PbSiCTe [R3m] by r²SCAN+rVV10 → cell parameter a 3.811 Å, c-axis lattice parameter 25.37 Å, volumetric mass density 5.851 g/cm^3, nearest-neighbor distance averaged over all atoms 2.131 Å, shortest center-to-vertex distance in the Pb coordination polyhedron 2.428 Å, largest Pb–ligand distance in the first coordination shell 2.428 Å
trigonal ordered Mg$_{0.5}$Zn$_{0.5}$O [P3m1], (0001) in-plane biaxial strain of -1% by GGA-PBE → cell parameter a 3.265 Å, c-axis lattice parameter 10.54 Å, volumetric mass density 4.155 g/cm^3, nearest-neighbor distance averaged over all atoms 1.988 Å, shortest center-to-vertex distance in the Zn coordination polyhedron 1.995 Å, largest Zn–ligand distance in the first coordination shell 2.013 Å
α-NiS [P63/mmc], +1.2% biaxial strain in the (0001) plane by GGA-PBE → cell parameter a 3.492 Å, c-axis lattice parameter 5.136 Å, volumetric mass density 5.556 g/cm^3, nearest-neighbor distance averaged over all atoms 2.390 Å, shortest center-to-vertex distance in the S coordination polyhedron 2.390 Å, largest S–ligand distance in the first coordination shell 2.390 Å; vs measured: unstrained NiS (NiAs type, P63/mmc): density = 5.5 g/cm³; unstrained NiS (β, hexagonal, P63/mmc): a = 9.62 Å
hexagonal VSeTe [P-6m2] by rev-vdW-DF2 → cell parameter a 3.444 Å, c-axis lattice parameter 13.06 Å, volumetric mass density 6.374 g/cm^3, nearest-neighbor distance averaged over all atoms 2.600 Å, shortest center-to-vertex distance in the Se coordination polyhedron 2.524 Å, largest Se–ligand distance in the first coordination shell 2.524 Å
orthorhombic ordered Ag$_2$S$_{0.5}$Se$_{0.5}$ [Amm2] by GGA-PBE → cell parameter a 7.917 Å, lattice parameter b 4.651 Å, c-axis lattice parameter 7.712 Å, volumetric mass density 6.345 g/cm^3, nearest-neighbor distance averaged over all atoms 2.482 Å; vs measured: Ag2S0.5Se0.5 (aguilarite, P21/c): density = 7.586 g/cm³ (specific gravity of mineral)
trigonal HfAsI [P3m1], (0001) in-plane biaxial strain of -1% by PBE+D3(BJ) → cell parameter a 3.816 Å, c-axis lattice parameter 6.379 Å, volumetric mass density 7.850 g/cm^3, nearest-neighbor distance averaged over all atoms 2.728 Å, shortest center-to-vertex distance in the As coordination polyhedron 2.591 Å, largest As–ligand distance in the first coordination shell 2.591 Å
H-phase Ti$_2$CS by GGA-PBE → cell parameter a 3.204 Å, c-axis lattice parameter 11.26 Å, volumetric mass density 4.637 g/cm^3, nearest-neighbor distance averaged over all atoms 2.248 Å, shortest center-to-vertex distance in the S coordination polyhedron 2.512 Å, largest S–ligand distance in the first coordination shell 2.512 Å; vs measured: a = 3.205, c = 11.19 Å (300 K, powder XRD), density = 4.6 g/cm³ (polycrystal, spark plasma sintered)
Ba2LaMn2O7 [I4/mmm] by PBE+U → cell parameter a 3.991 Å, c-axis lattice parameter 20.89 Å
trigonal In$_3$Ga$_2$AlP$_6$ [P3m1], (0001) in-plane biaxial strain of +1.2% by GGA-PBEsol → cell parameter a 4.052 Å, c-axis lattice parameter 19.55 Å, volumetric mass density 4.162 g/cm^3, nearest-neighbor distance averaged over all atoms 2.422 Å, shortest center-to-vertex distance in the Ga coordination polyhedron 2.349 Å, largest Ga–ligand distance in the first coordination shell 2.445 Å
Rb2InVF6 [P-1] by PBE+U → cell parameter a 6.385 Å, lattice parameter b 6.391 Å, c-axis lattice parameter 6.548 Å
rhombohedral SnGeBi$_2$Te$_5$ [R3m], (0001) in-plane biaxial strain of +1.2% by rev-vdW-DF2 → cell parameter a 4.404 Å, c-axis lattice parameter 53.86 Å, volumetric mass density 6.869 g/cm^3, nearest-neighbor distance averaged over all atoms 3.042 Å, shortest center-to-vertex distance in the Te coordination polyhedron 2.897 Å, largest Te–ligand distance in the first coordination shell 3.306 Å
β-Ag$_2$Te [P2$_1$/c], (001) in-plane biaxial strain of +1.5% by GGA-PBE → cell parameter a 8.136 Å, lattice parameter b 4.598 Å, c-axis lattice parameter 9.040 Å, volumetric mass density 7.994 g/cm^3, nearest-neighbor distance averaged over all atoms 2.876 Å, shortest center-to-vertex distance in the Ag coordination polyhedron 2.852 Å; vs measured: Ag2Te (monoclinic beta phase, P21/c): a = 8.162, b = 4.467, c = 8.973 Å (P21/c setting, on the paper's own axes); unstrained Ag2Te (hessite, P21/c): density = 8.4 g/cm³ (calculated from X-ray cell)
tetragonal BaNi$_2$PAs [P4mm], uniaxial [110] strain of -0.8% by GGA-PBE → cell parameter a 3.957 Å, c-axis lattice parameter 6.208 Å, volumetric mass density 6.162 g/cm^3, nearest-neighbor distance averaged over all atoms 2.516 Å, shortest center-to-vertex distance in the Ba coordination polyhedron 3.313 Å, largest Ba–ligand distance in the first coordination shell 3.957 Å
Sr2RuTaO6 [P4/mmm], +0.75% uniaxial strain along [110] by GGA-PBEsol → cell parameter a 3.983 Å, c-axis lattice parameter 7.890 Å, volumetric mass density 7.342 g/cm^3, nearest-neighbor distance averaged over all atoms 2.107 Å, shortest center-to-vertex distance in the Sr coordination polyhedron 2.654 Å, largest Sr–ligand distance in the first coordination shell 2.961 Å
orthorhombic Sc$_3$Co$_6$Ga$_5$ [Pmmn] by GGA-PBE → cell parameter a 4.032 Å, lattice parameter b 10.99 Å, c-axis lattice parameter 9.059 Å
AgGaOS [Pmm2], -2.4% biaxial strain in the (010) plane by GGA-PBEsol → cell parameter a 3.191 Å, lattice parameter b 3.727 Å, c-axis lattice parameter 5.542 Å, volumetric mass density 5.684 g/cm^3, nearest-neighbor distance averaged over all atoms 2.082 Å, shortest center-to-vertex distance in the S coordination polyhedron 2.270 Å